Simulation summary

HSEsol predicts that the orthorhombic IrGe4 (001) surface (#68) (11.4 Å thick) has a calculated E_gap of 0.00 eV.
HSE06 predicts that monoclinic FePtNi (#5) has a calculated E_gap of 0.00 eV.
r2SCAN gives the tetragonal Rh4InSn6 (100) surface (#121) (10.3 Å thick) a surface energy γ of 1.29 J/m^2.
LDA predicts that a neutral S vacancy (site 2 of 2) in In5GaSe4S2 (P3m1) (36-atom cell, from the pure elements) (remark: doubtful: it includes the strain energy of another functional's geometry) has a formation energy of 2.78 eV.
HSE06+BSE gives TeSe2O6 (P21/c) a median optical transition energy E_med of 4.779 eV.
r2SCAN+SOC gives the orthorhombic Ti2TaAl3 (010) surface (#65) (11.9 Å thick) an E_vac − EF of 3.98 eV.
r2SCAN predicts that the (100) surface of LaCuO3 (P21/c) (12.8 Å film) has an ionization potential of 4.48 eV.
PBEsol predicts that the (010) surface of Zr5NbC6 (C2/m) (9.8 Å film) has an E_vac − EF of 3.22 eV.
PBEsol gives the neutral V_Zn defect in tetragonal LaCu2Zn2 (#139) (25-atom simulation cell, with respect to the elemental phases) a formation energy of 1.16 eV.
PBEsol gives a (11-20) film of SrAl2H2 (about 14 Å thick) an E_vac − EF of 3.79 eV.
r2SCAN predicts that the tetragonal RbIn4I5 (110) surface (#87) (7.7 Å thick) has a calculated E_gap of 2.77 eV.
r2SCAN predicts that the trigonal Mn2Rh3Sb (10-10) surface (#164) (11.3 Å thick) has an electronic DOS in a window of about ±0.2 eV centered on the Fermi energy of 0.392 states/eV per atom, a spin polarisation near the Fermi level of 13.43 % and a highest spin moment of any atom of 4.219 μ_B.
HSE06 predicts that the hexagonal MoCo5 (10-10) surface (#189) (11.3 Å thick) has a calculated E_gap of 0.00 eV.
Experimentally, NiB (Cmcm) has a volume of 8.02 Å³/atom (diffraction). MACE-MPA-0 (machine-learned potential) predicts that NiB (Cmcm) has a cell volume per atom of 7.9 Å3/atom.
r2SCAN gives a neutral Au-on-In antisite in Ca3Au2AgIn3 (P31m) (27-atom cell) a largest host-atom relaxation distance of 0.141 Å.
HSE06 predicts that cubic TiMo3 (#225) (remark: doubtful: it includes the strain energy of another functional's geometry) has a formation energy from the elements of -0.07 eV atom⁻¹.
r2SCAN gives the neutral V_Pd defect (site 3 of 4) in tetragonal YNb2Pd9 (#139) (24-atom supercell) a mean radial shift ⟨Δr⟩ of the defect's first neighbours (negative if inward) of -0.048 Å and a largest host-atom relaxation distance of 0.080 Å.
r2SCAN gives rhombohedral SrSn2As2 (#166) a formation energy from the elements of -0.64 eV atom⁻¹.
LDA gives the Ga_Mg defect in rock-salt magnesium oxide (substitution level 1/16) (remark: doubtful: the moment doesn't fit the electron count, so bands are partly filled on this k-mesh) a net spin magnetization integrated over the cell of 0.588 μ_B and a highest spin moment of any atom of 0.222 μ_B.
DSH gives monoclinic CsRbK4Br6 (#12) a calculated E_gap of 7.92 eV.
HSEsol predicts that the rhombohedral PdNiCu2 (11-20) surface (#166) (3.9 Å thick) (remark: doubtful: it includes the strain energy of another functional's geometry) has a surface energy γ of 1.76 J/m^2.
r2SCAN predicts that the neutral Si_Pd defect in orthorhombic La2PdSi3 (#69) (24-atom supercell) has an electronic DOS in a window of about ±0.4 eV centered on the Fermi energy of 0.369 states/eV per atom.
r2SCAN predicts that the neutral Li_Ge defect in monoclinic Li2CoGeS4 (#7) (32-atom supercell) has a net spin magnetization integrated over the cell of 15 μ_B and a highest spin moment of any atom of 2.574 μ_B.
HSE06+D3(BJ) gives an isolated sheet of monoclinic W2S3Te (#12) (4-layer-thick film) a me* of 0.50 mₑ.
optB88-vdW gives the (010) surface of Ti3Se4 (C2/m) (3.5 Å film) an electronic DOS in a window of about ±0.2 eV centered on the Fermi energy of 0.985 states/eV per atom.
r2SCAN predicts that the neutral V_Mg defect (site 1 of 3) in monoclinic Mg3Zn4S7 (#8) (42-atom simulation cell, with respect to the elemental phases) has a formation energy of 6.28 eV.
BEEF-vdW predicts that the Zn_Ga defect (next to 1 In, 2 S and 1 Se) in a sheet of In3Ga3SSe5 (substitution level 1/9) has an ionization potential of 5.92 eV.
MACE-MPA-0 (machine-learned potential) predicts that the Cl_I defect in orthorhombic AuI (gold(I) iodide) (#70) (substitution level 1/16) (remark: doubtful: it includes the strain energy of another functional's geometry) has a substitutional energy of -0.21 eV.
PBEsol predicts that monoclinic AlIn2GaTeSeS2 (#6) has a transverse acoustic velocity vT in polycrystalline form of 2.005 km s⁻¹ and a θD from elastic constants of 228.6 K.
vdW-DF3-opt2 predicts that the tetragonal Sr2Ca2SbBiO (100) surface (#107) (11.9 Å thick) (remark: doubtful: it includes the strain energy of another functional's geometry) has a surface energy γ of 1.01 J/m^2.
PBEsol gives the In_Ti defect (site 2 of 2) in beta-bismuth tetratitanate (substitution level 1/8) a substitutional energy of 6.78 eV.
r2SCAN gives Hf3S5Te (P31m) (remark: doubtful: it includes the strain energy of another functional's geometry) a formation energy from the elements of -1.69 eV atom⁻¹.